Calculated properties

## trigonal PdTe2 (10-10) surface (P-3m1, #164), 10.5 Å film
GGA-PBEsol results
work function: 4.9 eV

## rhombohedral Ti2CN (10-10) surface (R-3m, #166), 3.5 Å film
GGA-PBEsol results
work function: 3.3 eV

## rhombohedral C (R-3m, #166), two-dimensional structure, 2 layers
r2SCAN+rVV10 results
remark: doubtful
work function: 4.3 eV
experimental value: C (monolayer graphene, P63/mmc): work function 4.62 eV (monolayer, photoemission low kinetic energy cutoff)

## tetragonal ZnRu2Si (1 1 0) surface (P4/mmm, #123), 8.2 Å film
GGA-PBEsol results
work function: 4.8 eV

## orthorhombic WCrB2 (0 1 0) surface (Amm2, #38), 9.1 Å film
GGA-PBE results
remark: doubtful
work function: 4.7 eV

## rhombohedral NbSTe (R3m, #160), two-dimensional structure, 1 layer
DFT-LDA results
remark: doubtful
work function: 5.1 eV

## tetragonal ZrCo2Si2 (1 0 0) surface (I4/mmm, #139), 5.6 Å film
GGA-PBE results
work function: 4.5 eV

## Ru3Rh (Cmcm), (001) surface, 4.3 Å film
GGA-PBEsol results
work function: 5.3 eV